First-principles data

Formula; Space group; System; measured; Theory; Remark; Result
ordered Ba0.75Ca0.25S; I4/mmm; -; -; HSE06 hybrid DFT; -; "density 3.930 g/cm³; mean distance to the nearest neighbour 3.036 Å"
Sr2SiS4; P21/m; -; -; DFT (PBEsol); -; "hole mass (harmonic mean over directions) 0.736 m_e; shear modulus (Hill average) 18.73 GPa; Young's modulus (Hill average) 48.47 GPa; Poisson's ratio (Hill average) 0.294; longitudinal speed of sound in a polycrystal 4.397 km/s"
RuCuAl4; C2/m; -; -; LDA+SOC; -; density of states within about 0.2 eV of the Fermi level 0.223 states/eV per atom
paraelectric LiNbO3; R-3c; -; LiNbO3 (R3c): smallest direct gap = 4.12 eV (optical absorption); r2SCANh; -; computed smallest direct gap 3.899 eV
HfNb3In2; P1; biaxial ε_∥ = -2%, (001) plane; -; r2SCAN meta-GGA; -; "longest distance from Hf to its first shell of neighbours 3.618 Å; strain normal to the (001) plane 1.833 %"
TiCoGe; P-62m; -; -; TM; -; volume 13.4 Å³/atom
RhLi7; Fm-3m; -; -; PBEsol+SOC; -; density of states within about 0.2 eV of the Fermi level 0.401 states/eV per atom
C12H14N2O2Se4; P21/c; -; -; HSE06+D3; -; "density 2.175 g/cm³; mean distance to the nearest neighbour 1.239 Å; lattice constant a 14.00 Å; lattice constant b 8.397 Å; lattice constant c 7.138 Å; β of the conventional cell 103.7 °"
Li3TaO4; I-43m; -; Li3TaO4 (C2/c): volume = 9.39 Å³/atom (diffraction); DFT (PBEsol); -; volume 9.3 Å³/atom
In2GaSb3; C2/m; Immm ordering; -; HSE06 hybrid DFT; -; computed band gap 0.00 eV
KLiCrO4; I-4; -; KLiCrO4 (Pna21): volume = 15.01 Å³/atom (diffraction); HSE06 hybrid DFT; -; volume 17.7 Å³/atom
Co2AgS4; Fd-3m; P = 7.5 GPa; -; MS1; -; density of states within about 0.4 eV of the Fermi level 0.387 states/eV per atom
WMoCo8Al2; P3m1; -; -; DFT (PBEsol); -; "lattice constant a 4.618 Å; lattice constant c 7.467 Å; density 9.696 g/cm³; mean distance to the nearest neighbour 2.401 Å"
Mg2Y3Al; P-3m1; on the lattice of Mg2Y3In; -; HSE06 hybrid DFT; -; computed band gap 0.00 eV
CsBe4As3; P4/mmm; -; -; PBEsol+D3; -; mean electron effective mass 0.34 m_e
CrInF6; R-3; -; -; WC; -; net magnetic moment 0.38 μB/atom
MnSiN2; P63/mmc; -; -; HISS; not the ground state; bulk modulus 242 GPa
FePdSe4; P-1; -; -; HISS; doubtful: it includes the strain energy of another functional's geometry; energy relative to the P21/c order -10.42 meV/atom
VAu2; Immm; -; -; DFT (PBEsol); not the ground state; bulk modulus 171 GPa
SnGeO4; Cmmm; -1.2% biaxial strain in the (100) plane; -; mBEEF; -; volume 10.5 Å³/atom
Ti2ZnO; Cmcm; -; -; PBEsol+DMFT; -; "largest lasting moment of a d shell in the paramagnet 0.272 μB; largest instantaneous moment of a d shell 1.689 μB; mass enhancement of the quasiparticles 1.302"
Cr8Ru; I4/mmm; -; -; MACE-MPA-0 (machine-learned potential); -; "shear modulus (Hill average) 114.2 GPa; Young's modulus (Hill average) 287.6 GPa; elastic constant C11 376.1 GPa; elastic constant C12 113.5 GPa; elastic constant C13 105.9 GPa; elastic constant C33 391.1 GPa"
Ca3YNP2; Immm; ε_[001] = +0.75%, uniaxial; -; PET-OMat-S+D3(BJ) (machine-learned potential); -; volume 21.8 Å³/atom
Mg2Ni2Ga3; C2/m; -; -; PET-OMat-S (machine-learned potential); without LO-TO splitting; highest zone-center phonon frequency 278 cm-1